First-principles data

YNi2GeP in I4mm | hybrid DFT (HSE06) (remark: doubtful: it includes the strain energy of another functional's geometry) | energy of formation -0.96 eV per atom
Ca2AsN3 in Cmc21 | DFT-PBEsol | hole mass (harmonic mean over directions) 2.632 m_e | shear modulus (Hill average) 47.66 GPa | Young's modulus (Hill average) 124.7 GPa | highest zone-centre vibration of the computed cell 792.6 cm⁻¹ | Poisson's ratio (Hill average) 0.308 | longitudinal speed of sound in a polycrystal 6.848 km/s
YIn2AlN4 in Pm | DFT-PBEsol (remark: doubtful) | static permittivity 12.6
NiAs-type magnesium telluride, under biaxial strain of -1.5% in the (11-20) plane | hybrid DFT (HSE06) | calculated smallest direct gap 2.680 eV [experimental value: unstrained MgTe (F-43m): band gap 3.6 eV]
6H-ZnS in P63mc | r2SCAN+D4 | volume 19.4 Å³ per atom [experimental value: ZnS (10-layer polytype, P63mc): volume 19.76 Å³/atom (diffraction)]
InGa4N5 in Imm2 | DFT-PBEsol (remark: doubtful) | mean electronic relative permittivity 6.735 | long-wavelength refractive index (mean over directions) 2.595
Cd5SSe3Te in R3m, at 8 GPa | Stillinger-Weber (force field) | volume 24.9 Å³ per atom
BaPdGeSi2 in I4mm | LAK | energy of formation -0.35 eV per atom
CdHgZn4Se6 in P3m1 | DFT (LDA) | volume 24.2 Å³ per atom
Cd7Se2Te5 in C2/m | DFT-PBEsol | energy of formation -0.32 eV per atom
Na8Se3S in Pm-3m | PBEsol+D3(BJ) (remark: doubtful: it includes the strain energy of another functional's geometry) | energy of formation -1.08 eV per atom
TiGeSi in F222 | DFT (r2SCAN) | resistivity at 300 K 13.7 μΩ cm
AuIn2 in Fm-3m, +0.8% uniaxial strain along [111] | PBEsol+SOC | density of states within about 0.2 eV of the Fermi level 0.345 states/eV per atom | mean Fermi velocity 10.89 10⁵ m/s | energy relative to the unstrained cell 0.170 meV/atom | uniaxial stress, positive in tension 0.439 GPa
Sc3NiAl3Si2 in P-62m | DFT (r2SCAN) | resistivity at 300 K 29.4 μΩ cm
VCrIr3Fe3 in P-6m2 | DFT (r2SCAN) (remark: doubtful: two programs disagree under PBEsol) | net moment 0.60 μB per atom
MgHgZnCdTe4 in Cm, under biaxial strain of -2% in the (010) plane | SevenNet-l3i5 (machine-learned potential) | energy relative to the unstrained cell 4.334 meV/atom | mean in-plane stress, positive in tension -0.982 GPa
IrRuO4 in Cmmm, superlattice with 1/1 periodicity | PBEsol+DMFT | largest lasting moment of a d shell in the paramagnet 0.356 μB | largest instantaneous moment of a d shell 1.504 μB | mass enhancement of the quasiparticles 1.263
Cs2TeF4Cl2 in I4/mmm | optB88-vdW | lowest optical phonon at the zone centre (negative if imaginary) -67.54 cm⁻¹
Na3Sc2AlSb3H3 in R3 | DFT-PBEsol | mean electron mass 0.56 electron masses
NbO2 in Cm | DFT (LDA) | density of states within about 0.4 eV of the Fermi level 0.464 states/eV per atom
SnGe9 in I-4m2 | GFN1-xTB (tight binding) | volume 25.1 Å³ per atom
BaPdPt2O6 in Cmmm, lattice parameters set to SrPdPt2O6 values | DFT (r2SCAN) (remark: without LO-TO splitting) | top optical phonon 746 cm⁻¹
Na2ZnSiSe4 in I-42m | DFT-PBEsol (remark: without LO-TO splitting) | top optical phonon 406 cm⁻¹
Ga2AlN2P in Imm2, +2.4% biaxial strain in the (001) plane, other dimensions held | hybrid DFT (HSE06) | calculated smallest direct gap 1.153 eV
MgFe2O3 in C2/m | DFT-PBEsol (remark: not the ground state) | calculated band gap 0.00 eV
Cd2TiSe2S2 in Fmm2 | DFT (r2SCAN) | static permittivity 11.7
Sn4Ge2Si3C3 in P1 | DFT (r2SCAN) | volume 19.7 Å³ per atom
LaInAl2N4 in I-4 | DD-r2SCANH | calculated smallest direct gap 2.512 eV
MgYAu2Cd2 in P-3m1 | PET-OMAD-S (machine-learned potential) | elastic constant C44 20.93 GPa | Poisson's ratio (Hill average) 0.362 | longitudinal speed of sound in a polycrystal 3.385 km/s | transverse speed of sound in a polycrystal 1.576 km/s | elastic Debye temperature 192.8 K
aluminum orthoniobate in F-43m | r2SCAN-L | volume 23.6 Å³ per atom
Pb2ZnSnTe4 in R3m | vdW-DF-C09 (remark: doubtful: it includes the strain energy of another functional's geometry) | energy of formation -0.28 eV per atom
BaSb in P-6m2 | DFT-PBEsol (remark: doubtful: the gap is so narrow that the bands may be crossed or inverted) | calculated band gap 0.05 eV